1. TaNbRu3 (space group #63): HSEsol+SOC mean atomic volume 15 Å3/atom
2. LaMnAsO6 (space group #149): r²SCAN mean atomic volume 12 Å3/atom
3. SrCaHg4 (space group Cm): HSE mean atomic volume 27 Å3/atom
4. Cu2MgGeSe4 (space group I-42m): B3PW91 theoretical direct gap Eg,dir 1.514 eV
5. C2BrNO (space group #2): r²SCAN+D3(BJ) lowest Γ-point phonon frequency excluding acoustic modes (imaginary reported as negative) 37.10 cm^-1
6. BaSr3SiGe3 (space group #25): GGA-PBEsol density of electronic states g(E) within roughly 0.2 eV on either side of the Fermi level 0.349 states/eV per atom
7. V3Se2 (space group #139), lattice fixed to that of V3S2: r²SCAN+rVV10 average nearest-neighbor distance 2.494 angstrom, mean distance d_avg of the 5 nearest atoms from the Se site 2.494 angstrom
8. Na2CaSnSTe3 (space group Cm): GGA-PBEsol me* 0.39 m0
9. AlGa2P2Sb (space group #8), (100) biaxial strain, ε = -1%: r²SCAN mean atomic volume 23 Å3/atom
10. InGa5NPSb4 (space group #25): GGA-PBEsol bulk modulus B 63 GPa
11. Si11C (space group #156): optPBE-vdW mean atomic volume 19 Å3/atom
12. Hg4ZnSe2Te3 (space group #44): PET-OMat-S (machine-learned potential) (remark: without LO-TO splitting) highest Γ-point phonon frequency 170 cm^-1
13. Hg5Se3Te2 (space group #12): PET-OMAD-S (machine-learned potential) ΔHf -0.1 eV atom⁻¹
14. Mn2Ge (space group #194): GGA-PBEsol lowest Γ-point phonon frequency excluding acoustic modes (imaginary reported as negative) -54.78 cm^-1
15. Ge (space group P43212): HSE a-axis length 5.938 angstrom, lattice parameter c 7.074 angstrom, ρ_calc 5.803 g/cm3, average nearest-neighbor distance 2.486 angstrom, distance from germanium to the closest atom in its first coordination shell 2.486 angstrom, longest Ge–X distance (X = first-shell neighbor) 2.512 angstrom [lab value: a = 5.93, c = 6.98 Å (γ, tP12, metastable, decompressed from β-Ge), density = 5880 kg/m³ (γ, tP12, metastable, decompressed from high pressure)]
16. MgAu2Sn (space group #123): r²SCAN ΔHf -0.3 eV atom⁻¹
17. Tl3SbSe3 (space group #160): GGA-PBEsol (remark: doubtful) static dielectric constant 28
18. α-CdSO4, at 8 GPa: GGA-PBEsol mean atomic volume 11 Å3/atom [lab value: CdSO4 (Pmn21) at ambient pressure: volume = 12.12 Å³/atom (diffraction)]
19. TiSi3C4 (space group #156): r²SCAN me* 0.92 m0
20. SiSe2 (space group #122): GGA-PBEsol (remark: without LO-TO splitting) highest Γ-point phonon frequency 444 cm^-1 [lab value: SiSe2 (bulk chain structure of edge-sharing tetrahedra, Ibam): highest zone-centre phonon = 515 cm⁻¹ (Raman)]
21. Pb3SnS2Se2 (space group Cmmm): optPBE-vdW bulk modulus B 49 GPa
22. Ag2GeS2Te (space group #44): TASK theoretical VBM–CBM gap 0.8 eV
23. AgSn2 (space group Fm-3m), -0.8% biaxial strain in the (111) plane: PET-OMAD-S (machine-learned potential) lowest Γ-point phonon frequency excluding acoustic modes (imaginary reported as negative) 92.35 cm^-1
24. BaSnZnSb2 (space group #36): HSE theoretical VBM–CBM gap 0.0 eV